Simulation summary

Formula	Space group	lab value	Functional	Result
Zr4Rh3Pd	Pm	-	DFT-r2SCAN	reflectance at a wavelength of 450 nm 50 %; reflectance at a wavelength of 550 nm 51 %; reflectance at a wavelength of 633 nm 52 %; reflectance at a wavelength of 650 nm 52 %
La2RhPt3Ga4	P-4m2, tetragonal	-	DFT-r2SCAN	Im ε_inter at ħω = 3 eV 9.6; Im ε_inter at ħω = 5 eV 7.8
Ag6SeS2	C2/m, monoclinic	-	DFT-r2SCAN	hole mass along the b-axis 0.22 m_e; hole effective mass m_h* at 6° from [100] 1.8 m_e; hole effective mass at 6° from the c* axis 14 m_e
Na2Tl3Br5	C2/m, monoclinic	-	r2SCAN+rVV10 shifted to the HSE06 gap	long-wavelength index of refraction 2.05; high-frequency dielectric constant 4.21; 589 nm refractive index 2.14; Δn (long-wavelength limit) 0.061; birefringence at 589 nm 0.071; Abbe coefficient 15
Mg2InIrO6	R3, rhombohedral	-	DFT-r2SCAN	CBM effective mass 4.20 m_e
Ca4MgIn5	P4/mmm, tetragonal	-	DFT-r2SCAN	Ca 3d projected DOS at the Fermi level (states/eV per Ca atom) 0.32; In 5s projected DOS at the Fermi level (states/eV per In atom) 0.051; In 5p projected DOS at the Fermi level (states/eV per In atom) 0.48
Sr3Ga3Ge2	Cmcm, orthorhombic	-	DFT-r2SCAN	L* value 74; a* 2; colour coordinate b* -1; chroma in the CIE L*a*b* colour space 2
Hf5TaFe4	P4/mmm, tetragonal	-	DFT-r2SCAN	computed E_g (with SOC) 0.00 eV
Mn2FeRu	F-43m	-	DFT-r2SCAN	Im ε_inter at ħω = 0.5 eV 87; Im ε_inter at ħω = 0.75 eV 62; Im ε_inter at ħω = 1 eV 64; Im ε_inter at ħω = 1.25 eV 42; Im ε_inter at ħω = 1.5 eV 36; Im ε_inter at ħω = 2 eV 27
MgSe	R3m	MgSe (Fm-3m): bulk modulus = 62.8 GPa (powder, energy-dispersive X-ray diffraction under pressure)	r2SCAN+rVV10	bulk modulus 51 GPa
Sr3BiP	Pm-3m, cubic	-	r2SCAN+rVV10 shifted to the HSE06 gap	α_dir(589 nm) 26 per μm; limiting efficiency of a 0.5-micrometre-thick solar cell based on the direct absorption spectrum 8.5 %
Pu3Pd4	R-3, rhombohedral	-	DFT-r2SCAN	D(E_F) 0.80 per eV per atom
Ni2Pd9Pt	P4/mmm, tetragonal	-	DFT-r2SCAN	average Bader volume of Ni 11.2 Å³; average Bader volume of Pd 14.9 Å³; average Bader volume of Pt 16.9 Å³
Ti10BSb6	P-31m, trigonal	-	DFT-r2SCAN	average Ti Bader charge 1.12 e; average B Bader charge -1.90 e; average Sb Bader charge -1.56 e
K2TlPuF6	P21/c	-	r2SCAN+U	formation energy per atom -3.20 eV per atom
Rb2UO2Cl4·2H2O	P-1, triclinic	-	DFT-r2SCAN	number of 2p electrons per oxygen atom in filled states 4.7; normalized first moment of the occupied O 2p projected density of states about the VBM -2.58 eV; number of 1s electrons per hydrogen atom in filled states 0.4; normalized first moment of the occupied H 1s projected density of states about the VBM -5.92 eV; number of 3p electrons per chlorine atom in filled states 5.5; normalized first moment of the occupied Cl 3p projected density of states about the VBM -0.86 eV